| crystal | symmetry | case | method | remark | calculated energy gap [eV] | experimental value |
|---|---|---|---|---|---|---|
| Co<sub>2</sub>MnTa | Fm-3m, No. 225 | - | r2SCAN+rVV10 | - | 0.0 | - |
| Zn4SSe3 | P3m1 | - | HISS | - | 2.9 | - |
| HNSr | Cmcm, No. 63 | (100) surface, 12.9 Å thick film | HISS | - | 2.1 | - |
| IrScTi | Pnma, No. 62 | (100) surface, 9.7 Å thick film | HSE06 hybrid DFT | - | 0.0 | - |
| Cl<sub>5</sub>Cs<sub>2</sub>Tl<sub>3</sub> | C2/m, No. 12 | (100) surface, 13.3 Å thick film | HISS | - | 4.3 | - |
| LiCl | - | (110) film, about 12 Å thick, with Ag for the outermost Li | HSE06 hybrid DFT | - | 3.3 | - |
| 2H-AgAlO<sub>2</sub> | - | - | HSE06 hybrid DFT | - | 2.9 | AgAlO2 (β, cristobalite type): band gap = 2.95 eV |
| HgS<sub>2</sub>Zn | Pmn2<sub>1</sub>, No. 31 | (110) surface, 10.6 Å thick film | HSE06 hybrid DFT | - | 1.8 | - |
| Co2Si3 | - | (0001) film, about 9 Å thick, with Al for the outermost Si | DFT-LDA | - | 0.0 | - |
| MoPd2 | Cmcm | - | HSE06 hybrid DFT | - | 0.0 | - |
| HfNiSi | R-3m | - | HSE06 hybrid DFT | - | 0.3 | - |
| Ag<sub>2</sub>AuIn | P-3m1, No. 164 | (10-10) surface, 13.1 Å thick film | r2SCAN meta-GGA | - | 0.0 | - |
| HRhS<sub>2</sub> | Pmn2<sub>1</sub>, No. 31 | 2D form, 3-layer | TPSS | - | 0.6 | - |
| In<sub>6</sub>S<sub>12</sub>Se<sub>2</sub>Te | I4/m, No. 87 | - | HSE06 hybrid DFT | - | 2.4 | - |
| CoITe | C2/m, No. 12 | 2D form, 2-layer | rVV10 | - | 0.4 | - |
| Nb5W2 | I4/mmm | (100) surface, 4.8 Å film | DFT (PBEsol) | - | 0.0 | - |
| Ga<sub>3</sub>PtSr | Cmcm, No. 63 | (100) surface, 9.4 Å thick film | HSEsol | - | 0.0 | - |
| PPdSc | P-62m, No. 189 | (10-10) surface, 5.7 Å thick film | HSE06 hybrid DFT | - | 0.0 | - |
| Te<sub>4</sub>Tl<sub>4</sub>Zr | C2/m, No. 12 | - | HSE06 hybrid DFT | - | 0.9 | - |
| As<sub>4</sub>Se<sub>3</sub>TeTi<sub>2</sub>Zr<sub>2</sub> | C2, No. 5 | - | r2SCAN meta-GGA | - | 0.0 | - |
| Hf<sub>2</sub>S<sub>6</sub>Ti | P-31m, No. 162 | 2D form, number of layers: 1 | HSE06 hybrid DFT | - | 1.6 | - |
| Al<sub>2</sub>CIn | P6<sub>3</sub>/mmc, No. 194 | - | DFT-LDA | - | 0.0 | - |
| Mg<sub>4</sub>Sn<sub>3</sub>Zn | P4/mmm, No. 123 | (110) surface, 11.3 Å thick film | r2SCAN meta-GGA | - | 0.0 | - |
| Ca2CdAsBi | Cmc21 | (100) surface, 6.7 Å film | HISS+SOC | - | 0.4 | - |
| NbO<sub>4</sub>Sc | C2/m, No. 12 | (100) surface, 12.3 Å thick film | HSE06 hybrid DFT | - | 4.6 | NbO4Sc (P2/c): optical gap = 4.8 eV (from a fit with excitons, not a Tauc plot, at room temperature, by diffuse reflectance, on a powder) |
| GeSbSe | C2/m, No. 12 | 2D form, number of layers: 1 | HSE06+D3 | - | 0.9 | - |
| RbNaTeBr6 | P312 | - | HSE06 hybrid DFT | - | 3.4 | - |
| Be<sub>3</sub>Mn<sub>4</sub>O<sub>12</sub>SeSi<sub>3</sub> | P-43n, No. 218 | - | r2SCAN meta-GGA | not the ground state | 2.7 | - |
| SmPtSi | I41md | - | HSE06 hybrid DFT | - | 0.0 | - |
| Al<sub>4</sub>Nb<sub>2</sub>Zr | I4/mmm, No. 139 | - | revTPSS | - | 0.0 | - |
| NbO<sub>8</sub>TiW<sub>2</sub> | Imm2, No. 44 | (010) surface, 3.4 Å thick film | DFT (PBEsol) | - | 0.0 | - |
| Al<sub>4</sub>Ga<sub>2</sub>La | Cmmm, No. 65 | (100) surface, 6.3 Å thick film | TM | - | 0.0 | - |